First-principles data

According to DFT (PBE), AlNb2AsS4 in P-3m1 (remark: doubtful) has a density of states within about 0.2 eV of the Fermi energy of 0.185 states/eV per atom.
According to r2SCAN meta-GGA, MgZnO2 in Pmc21 (+3% [100] uniaxial strain, lateral dimensions fixed) has a nearest-neighbor distance averaged over all atoms of 1.987 Å, a shortest center-to-vertex distance in the Mg coordination polyhedron of 1.985 Å and a maximum first-shell bond length around magnesium of 1.997 Å.
At the rigid-ion Morse (force field) level, Sc2O3 in R-3c shows a bulk modulus B0 of 208 GPa. Experiment gives Sc2O3 (Ia-3) a bulk modulus of 189 GPa (powder, equation of state).
At the HSE06@PBE level, Cd4Zn2SeS5 in P3m1 shows a computed bandgap of 1.60 eV.
At the DFT (PBE) level, CoPt in Pm-3m (under 6 GPa pressure) shows a magnetic moment per atom of 1.12 μ_B/atom. Experiment gives CoPt (tetragonal, P4/mmm) at ambient pressure a saturation moment per atom of 1.18 μB (low temperature).
According to DFT (PBEsol), CoAl3 in Pm-3m (remark: without LO-TO splitting) has a highest-frequency Γ mode without LO–TO splitting of 408 1/cm.
According to DFT (PBEsol), InAlO3 in P63/mmc (uniaxially strained by +0.5% along [0001]) has a unit cell dimension a of 3.251 Å, a lattice parameter c of 11.97 Å, a volumetric mass density of 5.756 g/cm³, a nearest-neighbor distance averaged over all atoms of 1.942 Å, a shortest center-to-vertex distance in the In coordination polyhedron of 2.176 Å and a maximum first-shell bond length around indium of 2.176 Å.
At the r2SCAN meta-GGA level, Sc2GaAlSe6 in Cm shows an electron effective mass m* of 0.33 m_e.
At the r2SCAN meta-GGA level, an isolated sheet of GeBiGaTe4 (remark: doubtful) shows a work function of 4.91 eV.
At the DFT (PBE) level, InGaO3 in Cm (+0.8% uniaxial strain along [001]) shows a mh* (harmonic average over directions) of 1.944 m_e.
At the DFT (PBEsol) level, TaW2Mo3 in Pm (uniaxially strained by -1.5% along [100]) shows a unit cell dimension a of 2.702 Å, a unit-cell edge length b of 4.486 Å, a lattice parameter c of 7.781 Å, a volumetric mass density of 14.73 g/cm³, a nearest-neighbor distance averaged over all atoms of 2.698 Å and a shortest center-to-vertex distance in the Mo coordination polyhedron of 2.689 Å.
According to DFT (PBEsol), Ni2MnHg in Fm-3m (remark: without LO-TO splitting) has a highest-frequency Γ mode without LO–TO splitting of 227 1/cm.
According to revTPSS, KPd2O3 in R-3m (remark: doubtful) has a mh* (harmonic average over directions) of 1.026 m_e.
According to DFT (PBE), CdZn3STe3 in Pm has an atomic volume of 28.5 Å³ per atom.
At the PET-OMAD-S (machine-learned potential) level, HfZrN2 in P-6m2 (uniaxially strained by -1.5% along [1-100]) shows an atomic volume of 11.4 Å³ per atom.
At the DFT (PBEsol) level, TiMo2Co2Si3 in Cmcm (under 2 GPa pressure) shows a density of states within about 0.4 eV of the Fermi energy of 0.484 states/eV per atom.
According to DFT (PBE), Mn2Sb in P4/nmm (remark: not the ground state) has a magnetic moment per atom of 1.79 μ_B/atom. Experiment gives it a saturation moment per atom of 0.624 μB (Cu2Sb (C38) type, extrapolated to 0 K, magnetization).
According to DFT (PBE), ScInO3 in R3c (+0.75% (10-10) biaxial strain) has an electron effective mass m* of 0.39 m_e.
According to vdW-DF-C09, Sr2RuSnO6 in I4/m has a computed bandgap of 0.00 eV.
At the DFT (PBEsol) level, PVTe4 in Cmmm (under 0.5 GPa pressure) shows a computed bandgap of 0.00 eV.
According to r2SCAN meta-GGA, Mn2CoPd in P4/mmm (remark: doubtful: it includes the strain energy of another functional's geometry) has a formation energy from the elements of -0.34 eV per atom.
At the WC level, Sn2ZnO3 in C2/m shows a computed bandgap of 1.29 eV.
According to DFT (PBE), BaCd2P2 in P-3m1 (+0.8% (0001) biaxial strain) has a mh* (harmonic average over directions) of 0.163 m_e, an energy relative to the unstrained structure of 1.068 meV per atom and a half-trace of the in-plane stress tensor (compression negative) of 0.837 GPa.
According to DFT-LDA, CaCdSn in P-62m (+2.25% shear strain between [11-20] and [1-100]) has a density of states within about 0.2 eV of the Fermi energy of 0.130 states/eV per atom, an energy relative to the unstrained structure of 0.993 meV per atom and a shearing stress of 0.620 GPa.